First-principles data

In the lab, ZrAs (P63/mmc) shows a band gap of 0 eV (metallic, no gap). Within HSEsol, ZrAs in R3m is found to have a calculated band-gap energy of 0.00 eV. rhombohedral KBrCl2 in No. 166 (at the lattice parameters of RbBrCl2) was studied in HISS, where its calculated band-gap energy equals 4.37 eV. Sr3AlPO3 in P63/mmc was studied in HSE06, where its calculated band-gap energy equals 1.63 eV. orthorhombic AlAuS2 in No. 72 was studied in HSE06+D3(BJ), where its calculated band-gap energy equals 2.07 eV. orthorhombic AuPdV3 in No. 42 was studied in vdW-DF2, where its calculated band-gap energy equals 0.00 eV. Measurements on Ga0.5In0.5P (alloy, F-43m) find a band gap of 1.85 eV (direct). Within M06-SX, trigonal GaInP2 in No. 156 is found to have a calculated band-gap energy of 1.53 eV. Measurements on ScN (Fm-3m) find a band gap of 0.9 eV. Within HSEsol, B1 ScN is found to have a calculated band-gap energy of 0.76 eV. Within PBE0-1/3, trigonal Cu3NaO2 in No. 164 is found to have a calculated band-gap energy of 3.70 eV.